DFT results

crystal  symmetry  system  functional  result  experiment
Ca2LaNbO6 (calcium lanthanum niobium oxide)  R3  -  DFT (LDA)  energy of formation -3.42 eV per atom  -
Hf2Se3Te  Cm  -  r2SCAN+D3(BJ)  lattice constant a 14.44 Å; lattice constant b 3.808 Å; lattice constant c 6.588 Å; density 7.433 g/cm³; mean distance to the nearest neighbour 2.699 Å; β of the conventional cell 117.1 °  -
Zn3SSe2  I-4m2  -  PET-OMat-S (machine-learned potential)  energy of formation -0.74 eV per atom  -
CdCN2  I-42d  (100) in-plane biaxial strain of +0.75%  HISS  volume 16.7 Å³ per atom  unstrained CdCN2 (R-3m): volume 13.10 Å³/atom (diffraction)
BaMnSO  P21/m  (010) in-plane biaxial strain of +2%  r2SCAN+rVV10  largest spin moment on one atom 3.883 μB; energy relative to the unstrained cell 7.513 meV/atom; mean in-plane stress, positive in tension 2.885 GPa  -
CaInAlCl2F4  C2  -  DFT (r2SCAN)  static permittivity 13.3  -
rhombohedral Al4C3  R-3m  -1% biaxial strain in the (10-10) plane  DFT-PBEsol  lowest optical phonon at the zone centre (negative if imaginary) 166.6 cm⁻¹; mean lattice thermal conductivity at 300 K 27.54 W/(m K); lattice thermal conductivity across the c axis at 300 K 28.47 W/(m K); lattice thermal conductivity along the c axis at 300 K 25.68 W/(m K); mean lattice thermal conductivity at 300 K with a single isotope of each element 27.59 W/(m K)  -
intermetallic Hf4PtZn  P4/mmm  -  DFT (r2SCAN)  energy of formation -0.50 eV per atom  -